4H-germanium carbide, -4.5% strain applied along the [0001] axis by r2SCAN+D3(BJ)-ATM -> V/N 11 Å^3/atom
ordered Ga<sub>0.5</sub>Al<sub>0.5</sub>Te [No. 187] by r2SCAN+rVV10 -> V/N 31 Å^3/atom
wurtzite indium arsenide by SCAN -> V/N 28 Å^3/atom [experiment: InAs (F-43m): volume = 27.79 Å³/atom (diffraction)]
LiNbO3-type magnesium titanate by rigid-ion Morse (force field) -> V/N 10 Å^3/atom [experiment: MgTiO3 (R-3): volume = 10.25 Å³/atom (diffraction)]
α-yttrium fluorosulfide [No. 129] by r²SCAN -> V/N 16 Å^3/atom [experiment: YSF (P63/mmc): volume = 19.75 Å³/atom (diffraction)]
B-type yttrium oxide by SevenNet-0 (machine-learned potential) -> V/N 14 Å^3/atom [experiment: Y2O3 (Ia-3): volume = 14.87 Å³/atom (diffraction)]
WC-type zirconium monotelluride, +1.5% strain applied along the [1-100] axis by PET-MAD-S 1.6 (machine-learned potential) -> V/N 25 Å^3/atom [experiment: unstrained ZrTe (P-6m2): volume = 23.68 Å³/atom (diffraction)]
Ni<sub>3</sub>Ir<sub>4</sub> intermetallic [No. 139] by GGA-PBEsol -> V/N 13 Å^3/atom
NaCuI<sub>6</sub> (sodium copper iodide) [No. 2] by HSE -> V/N 45 Å^3/atom
SnPt<sub>3</sub>Se<sub>8</sub> (tin platinum selenide) [No. 12] by rev-vdW-DF2 (remark: doubtful: it relaxed to a cell whose proportions differ from the given one's by over 8%) -> V/N 22 Å^3/atom
UIr<sub>3</sub>B<sub>2</sub> (uranium iridium boride) [No. 191], +0.5% strain applied along the [0001] axis by GGA-PBEsol -> V/N 13 Å^3/atom [experiment: unstrained UIr3B2 (P6/mmm): volume = 13.24 Å³/atom (diffraction)]
HfZrI4Cl2 [C2], +2% biaxial strain in the (001) plane by rev-vdW-DF2 -> V/N 36 Å^3/atom
palladium [No. 225] by WC -> V/N 15 Å^3/atom [experiment: volume = 14.71 Å³/atom (diffraction)]
NbTa2Pt2Al4 [C222], at 4 GPa by PET-OMAD-S (machine-learned potential) -> V/N 16 Å^3/atom
Sr<sub>4</sub>Sb<sub>2</sub>S [No. 139] by GGA-PBEsol -> V/N 36 Å^3/atom
C<sub>4</sub>H<sub>12</sub>I<sub>4</sub>N<sub>2</sub> [No. 2], at a pressure of 3 GPa by r²SCAN -> V/N 13 Å^3/atom [experiment: C4H12I4N2 (P-1) at ambient pressure: volume = 14.74 Å³/atom (295 K, diffraction)]
Nb<sub>3</sub>Pt<sub>2</sub> intermetallic [No. 194] by GGA-PBEsol -> V/N 19 Å^3/atom
Zr<sub>2</sub>Ta<sub>2</sub>NbCo intermetallic [No. 12], +1% strain applied along the [001] axis by GGA-PBEsol -> V/N 18 Å^3/atom
epsilon-Ti2N [P42/mnm], -1.2% biaxial strain in the (110) plane by GFN1-xTB (tight binding) -> V/N 12 Å^3/atom [experiment: unstrained Ti2N (P42/mnm): volume = 12.37 Å³/atom (diffraction)]
Hf<sub>5</sub>N<sub>4</sub> (hafnium nitride) [No. 87] by r²SCAN -> V/N 13 Å^3/atom
Ti2W2Co2NiPt [Cmmm] by SevenNet-0 (machine-learned potential) -> V/N 14 Å^3/atom
Li<sub>4</sub>Ag intermetallic [No. 87] by SevenNet-l3i5 (machine-learned potential) -> V/N 17 Å^3/atom
Pb<sub>2</sub>CdHgSe<sub>4</sub> (lead cadmium mercury selenide) [No. 121] by HSEsol -> V/N 33 Å^3/atom
S [I4/mmm] by rVV10 -> V/N 23 Å^3/atom [experiment: S (Fddd): volume = 25.52 Å³/atom (diffraction)]